Q: What does r2SCANh give for GeAs (C2/c)?
A: The cell volume per atom is 26 Å³/atom.

Task: estimate the r2SCAN+rVV10 result for tetragonal Na17CaMg18IrBi17 (P4mm, no. 99).
Answer: cell volume per atom 28 Å³/atom

Q: What does r²SCAN give for Mg$_{12}$TeS$_{11}$ (P2$_{1}$/m)?
A: The cell volume per atom is 18 Å³/atom.

Task: estimate the r2SCAN+D4 result for Al(TeO$_{3}$)(OH) (P2$_{1}$/m).
Answer: cell volume per atom 11 Å³/atom

Q: What does r²SCAN give for SrHf$_{8}$C$_{2}$N$_{8}$ (P2/c)?
A: The cell volume per atom is 13 Å³/atom.

Task: estimate the r²SCAN result for V2AsSe (P-6m2).
Answer: cell volume per atom 18 Å³/atom

Q: What does r²SCAN give for ScTi2O5 (Cmcm)?
A: The cell volume per atom is 12 Å³/atom.

Task: estimate the HSE result for TaMoO4 (I41md).
Answer: cell volume per atom 12 Å³/atom

Task: estimate the r²SCAN result for LaYSiPoO$_{4}$ (Pbcm).
Answer: cell volume per atom 16 Å³/atom

Task: estimate the r²SCAN result for Hf$_{3}$Zr$_{3}$Mo$_{4}$N$_{6}$S$_{8}$Br$_{4}$F$_{2}$ (R3).
Answer: cell volume per atom 19 Å³/atom

Task: estimate the r²SCAN result for K$_{2}$VO$_{3}$ (Cmce).
Answer: cell volume per atom 17 Å³/atom

Task: estimate the HSE result for AlPO4-31 (R-3).
Answer: cell volume per atom 18 Å³/atom
Measurements on AlPO4 (P3121) find a volume of 12.89 Å³/atom (diffraction).

Task: estimate the r2SCAN+rVV10 result for CaAl$_{2}$Te$_{4}$ (I422).
Answer: cell volume per atom 31 Å³/atom

Q: What does HSE06+D3 give for CdIn$_{2}$SnN$_{4}$ (I$\bar{4}$2m)?
A: The cell volume per atom is 15 Å³/atom.

Task: estimate the r²SCAN result for Sc$_{6}$RuPd$_{2}$ (P$\bar{6}$2m).
Answer: cell volume per atom 20 Å³/atom

Q: What does r²SCAN give for Ba$_{3}$Nb$_{2}$O$_{8}$ (R$\bar{3}$)?
A: The cell volume per atom is 17 Å³/atom.
As measured, Ba3Nb2O8 (R-3m) has a volume of 17.29 Å³/atom (diffraction).